First-principles data

trigonal copper indium gallium oxide Cu2InGaO4 [P-3m1, no. 164], uniaxial strain ∥ [1-100]: +1.2%; PBEsol; a-axis lattice constant 3.163 Å; c-axis lattice parameter 11.52 Å; mass density 6.303 g/cc; average distance from each atom to its closest neighbor 1.898 Å; shortest O nearest-neighbour distance 1.832 Å; longest O–neighbour distance in the first coordination sphere 2.070 Å
monoclinic silver chromium nickel oxide Ag4Cr3NiO8 [P2/m, no. 10]; PBE+U; a-axis lattice constant 5.320 Å; lattice parameter b 5.993 Å; c-axis lattice parameter 6.251 Å; lattice angle β of the conventional cell 109.9 degrees
HfO2 [P42/nmc], -3.6% biaxial strain in the (001) plane; PBEsol; a-axis lattice constant 3.442 Å; c-axis lattice parameter 5.243 Å; mass density 11.25 g/cc; average distance from each atom to its closest neighbor 2.038 Å; shortest O nearest-neighbour distance 2.038 Å; longest O–neighbour distance in the first coordination sphere 2.622 Å; vs observed: unstrained HfO2 (tetragonal, P42/nmc): density 10 g/cm³
rhombohedral molybdenum tin sulfide MoSn3S8 [R-3m, no. 166], (0001)-plane biaxial strain: +1.2%; r2SCAN; a-axis lattice constant 7.486 Å; c-axis lattice parameter 17.59 Å; mass density 4.134 g/cc; average distance from each atom to its closest neighbor 2.502 Å; shortest Sn nearest-neighbour distance 2.594 Å; longest Sn–neighbour distance in the first coordination sphere 2.613 Å
Co3C [Pnma]; PBEsol; a-axis lattice constant 4.877 Å; lattice parameter b 6.586 Å; c-axis lattice parameter 4.358 Å; mass density 8.958 g/cc; average distance from each atom to its closest neighbor 1.929 Å; shortest C nearest-neighbour distance 1.905 Å; vs observed: a = 4.993, b = 6.707, c = 4.444 Å (diffraction reference data, on the paper's own axes), density 8.07 g/cm³ (X-ray density)
enargite (AsCu3S4), (001)-plane biaxial strain: -1.6%; r2SCAN; a-axis lattice constant 7.253 Å; lattice parameter b 6.301 Å; c-axis lattice parameter 6.180 Å; mass density 4.630 g/cc; average distance from each atom to its closest neighbor 2.239 Å; shortest S nearest-neighbour distance 2.217 Å; vs observed: AsCu3S4 (Pmn21): a = 7.399, b = 6.428, c = 6.145 Å (diffraction, on the paper's own axes); unstrained AsCu3S4 (enargite, Pmn21): density 4.4 g/cm³ (specific gravity)
rhombohedral cobalt tin sulfide Co3Sn2S2 [R-3m, no. 166], (11-20)-plane biaxial strain: -3%; PBEsol; a-axis lattice constant 5.215 Å; c-axis lattice parameter 12.58 Å; mass density 7.819 g/cc; average distance from each atom to its closest neighbor 2.255 Å; shortest S nearest-neighbour distance 2.116 Å; longest S–neighbour distance in the first coordination sphere 2.131 Å; vs observed: unstrained Co3Sn2S2 (rhombohedral, R-3m): density 7.29 g/cm³ (123 K, calculated from X-ray cell); unstrained Co3Sn2S2 (R-3m): a = 5.364, c = 13.166 Å (298 K, neutron powder diffraction)
trigonal intermetallic Ag3In [P-3m1, no. 164], (0001)-plane biaxial strain: -1.2%; r2SCAN; a-axis lattice constant 2.991 Å; c-axis lattice parameter 9.608 Å; mass density 9.778 g/cc; average distance from each atom to its closest neighbor 2.912 Å; shortest In nearest-neighbour distance 2.991 Å; longest In–neighbour distance in the first coordination sphere 3.032 Å
diamond-cubic Ge [Fd-3m, no. 227], external pressure of 1.5 GPa; LDA; a-axis lattice constant 5.581 Å; mass density 5.549 g/cc; average distance from each atom to its closest neighbor 2.417 Å; mean distance between the germanium site and the 4 closest atoms 2.417 Å; vs observed: Ge (Fd-3m) at ambient pressure: a = 5.66 Å; Ge (fcc, Fd-3m) at ambient pressure: density 5.32 g/cm³ (293 K)
tetragonal Br2CdO2Zr [P4mm, no. 99]; PBE+D3(BJ); a-axis lattice constant 3.681 Å; c-axis lattice parameter 8.421 Å; mass density 5.754 g/cc; average distance from each atom to its closest neighbor 2.436 Å
Mg2Cd3STe4 [Cm], -0.8% uniaxial strain along [010]; PBE; a-axis lattice constant 15.07 Å; lattice parameter b 4.503 Å; c-axis lattice parameter 11.15 Å; mass density 4.687 g/cc; average distance from each atom to its closest neighbor 2.715 Å; shortest Cd nearest-neighbour distance 2.602 Å
tetragonal intermetallic TaNb2W4Al [P4/mmm, no. 123], (110)-plane biaxial strain: +2.4%; r2SCAN; a-axis lattice constant 4.569 Å; c-axis lattice parameter 6.506 Å; mass density 13.82 g/cc; average distance from each atom to its closest neighbor 2.792 Å; shortest Al nearest-neighbour distance 2.829 Å; longest Al–neighbour distance in the first coordination sphere 2.829 Å